Simulation summary

At the PBEsol level, rhombohedral Pb4CdSe2Te3 (space group R3m) (remark: without LO-TO splitting) shows a maximum zone-center phonon frequency (no LO-TO splitting) of 137 cm⁻¹. At the r²SCAN level, monoclinic ZnC4H4S4 (space group C2) shows a static dielectric constant κ of 4.5. According to optB88-vdW, monoclinic Mg2Zn4S2Te3Se (space group C2) (remark: doubtful: it includes the strain energy of another functional's geometry) has a mixing enthalpy with respect to Imm2 MgZn2SSe2 and Imm2 MgZn2STe2 of -2.004 meV per atom. At the DD-PBE0 level, rhombohedral Pb2CdSnSe4 (space group R3m) (uniaxial strain ∥ [0001]: +1.6%) shows a calculated Eg (direct) of 0.625 eV. According to EAM (force field), orthorhombic Ti6W3Ni2Pd (space group Immm) has a transverse elastic wave velocity in the polycrystal of 2.350 km s⁻¹ and a Debye temperature from elastic constants of 311.3 K. At the HSE12s level, triclinic VZr2Se3S3 (space group P1) shows a net magnetization of 0.11 μB per atom. At the optB88-vdW level, CsYMgSe3 (space group Cmcm) (remark: doubtful: it includes the strain energy of another functional's geometry) shows a formation energy from the elements of -1.80 eV atom⁻¹. According to PBEsol, monoclinic MoRuNi2 (space group C2/m) has a calculated band gap of 0.00 eV. According to rVV10, trigonal Sn3S2Se4 (space group P3m1) has a formation energy from the elements of -0.35 eV atom⁻¹. According to r²SCAN, trigonal Hf3Ta2NbC6 (space group P-3m1) (lattice parameters set to Ti3Ta2NbC6 values) has a density of states N(E) averaged over approximately EF ± 0.4 eV of 0.240 states/eV per atom. At the vdW-DF-cx level, tetragonal LaVO4 (space group I41/amd) shows a volume of 15.2 Å3/atom. Measurements on LaVO4 (P21/c) find a volume of 13.90 Å³/atom (293 K, diffraction). At the r²SCAN level, rhombohedral RbBaSrTlI6 (space group R3) shows a volume of 51.7 Å3/atom. According to PBEsol, W3Mn (space group Cmmm) has a softest optical mode frequency at q = 0 (negative if unstable) of 87.29 cm⁻¹. At the rev-vdW-DF2 level, TaWMo2C4 (space group Pmm2) shows a volume of 10.6 Å3/atom. According to AM05, orthorhombic RuSi (space group Pnma) (lattice parameters set to NiSi values) has a density of states N(E) averaged over approximately EF ± 0.2 eV of 0.652 states/eV per atom. At the PBEsol level, orthorhombic ordered Sn0.25Ge0.5Si0.25O2 (space group Cmmm) shows a volume of 9.7 Å3/atom. According to HSE06, CdSiP2 (space group I-42d) (+2% biaxial strain in the (100) plane, other dimensions held) has a calculated Eg (direct) of 2.137 eV. Experimentally, unstrained CdSiP2 (chalcopyrite, I-42d) has a smallest direct gap of 2.75 eV (300 K, electroreflectance). At the PET-OMat-S (machine-learned potential) level, tetragonal TiCu3Al2 (space group P4/mmm) shows a volume of 13.6 Å3/atom. At the PBEsol level, orthorhombic GaAl2N3 (space group Imm2) (ε_biax = -2% in the (001) plane) shows a calculated band gap of 3.06 eV. Measurements on GaAl2N3 (alloy, P63mc) find a band gap of 4.87 eV (film, optical transmittance and reflectance). According to HISS, rhombohedral Pb4MgSe2Te3 (space group R3m) has a calculated band gap of 1.04 eV. At the PBEsol level, orthorhombic MgCd5Se6 (space group C222) shows a softest optical mode frequency at q = 0 (negative if unstable) of 40.32 cm⁻¹. At the HSE06 level, trigonal AlB2As2Sb (space group P3m1) shows a max. Γ phonon freq. (computed cell) of 642.7 cm⁻¹. At the PET-OMAD-S (machine-learned potential) level, InGaAs2 (space group P3m1) shows a volume of 25.5 Å3/atom. At the PBEsol level, rhombohedral Pb2Zn3S3Se2 (space group R3m) shows a CBM effective mass of 0.70 m_0.